Simulation summary

monoclinic LiBi4Ta3O14 (space group No. 15); r2SCAN+D3(BJ); static permittivity: 67; vs lab value: static permittivity 65.1 (polycrystal, 97.6% dense, microwave TE01δ dielectric resonator)
RuOCl2 (space group Immm), at 2 GPa; HSE06+D3(BJ); density of states within about 0.2 eV of the Fermi level: 0.186 states/eV per atom; mean Fermi velocity: 9.368 10⁵ m/s